Task: estimate the PBEsol result for Mg₂ZnS₃ in P-3m1, trigonal.
Answer: computed lowest direct band-gap energy E_dir 2.103 eV

Q: What does GW (G0W0 from PBE) give for Sc₂AlN₃ in Immm, orthorhombic (+6.75% [001]/[100] shear strain)?
A: The computed lowest direct band-gap energy E_dir is 2.724 eV.

Q: What does PBE give for Ge₂N₂O in Cmc2₁, orthorhombic?
A: The computed lowest direct band-gap energy E_dir is 2.652 eV.

Q: What does HSEsol give for Pb₂Cd₂SnSe₅ in R3m, rhombohedral?
A: The computed lowest direct band-gap energy E_dir is 0.706 eV.

Task: estimate the PBE result for In₄GaAlN₆ in Cm, monoclinic.
Answer: computed lowest direct band-gap energy E_dir 0.425 eV

Q: What does PBEsol0 give for Mg₂TiZrO₆ in R3, rhombohedral?
A: The computed lowest direct band-gap energy E_dir is 6.329 eV.

Q: What does PBE0@PBE give for Ba₂SrSO₆ in Fm-3m, cubic?
A: The computed lowest direct band-gap energy E_dir is 6.443 eV.

Q: What does PBEsol0 give for Ba₂ZrTiO₆ in P4/mmm, tetragonal (+3% axial strain along [001] at fixed cross-section)?
A: The computed lowest direct band-gap energy E_dir is 4.091 eV.

Q: What does HSEsol give for Cs2PtCl6 in Fm-3m (+1.5% uniaxial strain along [001])?
A: The computed lowest direct band-gap energy E_dir is 3.413 eV.
In experiments on unstrained Cs2PtCl6 (Fm-3m), the optical gap is 2.16 eV (powder).

Task: estimate the r²SCAN result for rhombohedral perovskite KNbO₃ (remark: doubtful).
Answer: computed lowest direct band-gap energy E_dir 3.627 eV

Q: What does HSE06+D3(BJ) give for Mg₃HgSe₄ in Pm, monoclinic?
A: The computed lowest direct band-gap energy E_dir is 2.181 eV.

Q: What does LDA give for Cd₂ZnSe₃ in P3m1, trigonal?
A: The computed lowest direct band-gap energy E_dir is 0.395 eV.
Measurements on Cd2ZnSe3 (alloy, P63mc) find a band gap of 1.99 eV (295 K, photoluminescence).

Task: estimate the PBEsol result for InGaN₂ in P-4m2, tetragonal.
Answer: computed lowest direct band-gap energy E_dir 0.338 eV
As measured, In0.5Ga0.5N (alloy, wurtzite, P63mc) has a band gap of 1.75 eV (film, 295 K, optical absorption).

Task: estimate the PBEsol+D3 result for In₃GaSe₃S in P3m1, trigonal (-1.2% biaxial strain parallel to (0001)).
Answer: computed lowest direct band-gap energy E_dir 0.616 eV

Q: What does PBE give for BaMnF₄ in Cmc2₁, orthorhombic (collinear AFM, moments changing sign from one (001) plane to the next)?
A: The computed lowest direct band-gap energy E_dir is 2.638 eV.

Task: estimate the LDA result for MgSnO₂ in Amm2, orthorhombic.
Answer: computed lowest direct band-gap energy E_dir 1.270 eV

Q: What does HSE06@PBE give for InS in P63/mmc?
A: The computed lowest direct band-gap energy E_dir is 1.523 eV.
Experiment gives InS (β, orthorhombic) a smallest direct gap of 2.58 eV.

Task: estimate the HSE06 result for Cu₃NbSe₂S₂ in Cmm2, orthorhombic (+1% biaxial strain parallel to (001)).
Answer: computed lowest direct band-gap energy E_dir 2.865 eV

Q: What does r²SCAN give for Ca₂OsH₆ in Fm-3m, cubic ((110) in-plane biaxial strain of +2%, no out-of-plane cell relaxation)?
A: The computed lowest direct band-gap energy E_dir is 2.987 eV.

Task: estimate the optB88-vdW result for zinc-blende AlN.
Answer: computed lowest direct band-gap energy E_dir 4.253 eV
In the lab, AlN (F-43m) shows a smallest direct gap of 5.93 eV (film, spectroscopic ellipsometry).

Q: What does GW (G0W0 from PBE) give for h-BN ((0001) in-plane biaxial strain of -4.5%, no out-of-plane cell relaxation)?
A: The computed lowest direct band-gap energy E_dir is 5.684 eV.
In the lab, BN (hexagonal layered, P63/mmc) shows a smallest direct gap of 6.36 eV (film, 300 K, photocurrent excitation spectroscopy).

Q: What does TASK give for PbZnSe₂ in P3m1, trigonal?
A: The computed lowest direct band-gap energy E_dir is 2.521 eV.

Q: What does PBE0@PBE give for MgZnSe₂ in P3m1, trigonal?
A: The computed lowest direct band-gap energy E_dir is 3.373 eV.

Task: estimate the r²SCAN+D4 result for BiCl in C2/m, monoclinic.
Answer: computed lowest direct band-gap energy E_dir 0.846 eV

Task: estimate the r²SCAN result for 4H-ZnS.
Answer: computed lowest direct band-gap energy E_dir 2.770 eV
In the lab, it shows a band gap of 3.85 eV (4H).

Task: estimate the vdW-DF-C09 result for InNbC₂ in P6₃mc, hexagonal (+1.2% biaxial strain parallel to (11-20)).
Answer: computed lowest direct band-gap energy E_dir 0.951 eV

Task: estimate the PBE0@PBE result for K₃NbO₈ in I-42m, tetragonal (+2.4% biaxial strain parallel to (100)).
Answer: computed lowest direct band-gap energy E_dir 6.016 eV

Task: estimate the GW (G0W0 from PBEsol) result for AlB3N4 in P-6m2 (at 6 GPa).
Answer: computed lowest direct band-gap energy E_dir 3.661 eV

Task: estimate the PBE result for YSc2AlN4 in I4/mmm.
Answer: computed lowest direct band-gap energy E_dir 0.372 eV

Task: estimate the r²SCAN+rVV10 result for cubic SrTiO₃ in Pm-3m, cubic (+2% axial strain along [110] at fixed cross-section).
Answer: computed lowest direct band-gap energy E_dir 2.520 eV
When unstrained SrTiO3 (cubic perovskite, Pm-3m) is measured, the smallest direct gap is 3.75 eV (Γ-Γ).

Q: What does LDA give for Ge₄SSe₂Te in Pm, monoclinic?
A: The computed lowest direct band-gap energy E_dir is 0.599 eV.

Q: What does HSE06@PBE give for Cd₂HgZnS₄ in P3m1, trigonal (-3% axial strain along [11-20] at fixed cross-section)?
A: The computed lowest direct band-gap energy E_dir is 1.603 eV.